First-principles data

| Crystal | Space group | System | Functional | Remark | Enthalpy of formation [eV atom⁻¹] | experiment |
|---|---|---|---|---|---|---|
| cubic perovskite strontium titanate | - | Pm-3m starting model | SevenNet-l3i5 (machine-learned potential) | - | -3.1 | formation enthalpy = -1671 kJ/mol (298 K, Kubaschewski's thermochemical tables) |
| HfZr2TiN4 | Pmm2 | - | PET-OMat-S (machine-learned potential) | - | -1.7 | - |
| cubic MnCd | #221 | - | GGA-PBE | - | 0.3 | - |
| orthorhombic GeZrO3 | #38 | - | SevenNet-l3i5 (machine-learned potential) | - | -2.3 | - |
| cubic tungsten disulfide | #205 | - | LDA | - | -0.4 | WS2 (P63/mmc): formation enthalpy = -259.41 kJ/mol, or -0.89619 eV/atom (298 K) |
| cubic strontium copper tungstate | #225 | - | SCAN | doubtful: it includes the strain energy of another functional's geometry | -2.5 | - |
| triclinic Tl2SiSe3 | #2 | - | rSCAN | doubtful: it includes the strain energy of another functional's geometry | -0.5 | - |
| monoclinic HfPdS4 | #10 | - | r2SCAN+rVV10 | - | -1.0 | - |
| NaCuSe | P4/nmm | - | WC | - | -0.6 | - |
| InCuO | Cmme | - | PBE+D3 | doubtful: it includes the strain energy of another functional's geometry | -0.4 | - |
| GeScGaTe4 | R3m | - | LDA | - | -0.5 | - |
| TlInI2 | P4/mmm | - | GGA-PBEsol | - | -0.6 | - |
| Be3PBi | Pmm2 | - | GGA-PBE | - | 0.2 | - |
| wurtzite tin carbide | - | - | r²SCAN | doubtful: it includes the strain energy of another functional's geometry | 0.7 | - |
| rhombohedral ordered HgS0.5Se0.5 | #166 | - | PET-OMat-S (machine-learned potential) | - | 0.0 | - |
| GeSi3C6 | R3m | - | rev-vdW-DF2 | - | 0.7 | - |